Simulation summary

* KTaN$_{2}$ (Fd$\bar{3}$m): LDA cell volume per atom 21 Å³/atom
* α-quartz GeO2 (P3121), -2% uniaxial strain along [0001]: rigid-ion Morse (force field) cell volume per atom 16 Å³/atom; vs observed: unstrained GeO2 (P3121): volume 13.54 Å³/atom (298 K, diffraction)
* MoWCo$_{4}$Ni$_{2}$ (Cmmm), -1.2% (010) biaxial strain: EAM (force field) (remark: doubtful: it relaxed to a cell whose proportions differ from the given one's by over 8%) cell volume per atom 12 Å³/atom
* Sr2SnGeP4 (I-4): PBEsol cell volume per atom 25 Å³/atom
* Br4 H2 Lu1 Sc1 (P-62m): r2SCAN+D3(BJ) cell volume per atom 20 Å³/atom
* Ag$_{4}$CrNi$_{3}$O$_{8}$ (R$\bar{3}$m): PBE+U cell volume per atom 11 Å³/atom
* Pt$_{7}$Ni$_{4}$ (P$\bar{1}$), +2% (010) biaxial strain: PET-OMat-S (machine-learned potential) cell volume per atom 14 Å³/atom
* B2 NiGa (Pm$\bar{3}$m): r2SCAN cell volume per atom 12 Å³/atom; vs observed: volume 12.09 Å³/atom (diffraction)